Benchmark for β-BiI

Highest zone-center phonon (calculated without LO-TO splitting). Calculations give 133.6 cm⁻¹ with DFT (LDA), 130.3 cm⁻¹ with PET-OMAD-S+D3(BJ) (machine-learned potential), 132.4 cm⁻¹ with r²SCAN+D3(BJ), 132 cm⁻¹ with r²SCAN+rVV10 and 123 cm⁻¹ with rVV10. Experiment gives 115 cm⁻¹ (polarised Raman at room temperature).

Electron mass. Calculations give 0.202 m_e with r²SCAN+D3(BJ), 0.171 m_e with rev-vdW-DF2, 0.206 m_e with r²SCAN+D4, 0.192 m_e with revPBE+D3, 0.136 m_e with rVV10, 0.153 m_e with PBE+D3(BJ), 0.22 m_e with DFT (r2SCAN), 0.13 m_e with DFT (LDA) and 0.198 m_e with r²SCAN+rVV10. In the lab it is 0.15 m_e (2.6e+18 carriers per cm³, in the basal plane, Shubnikov-de Haas cyclotron mass).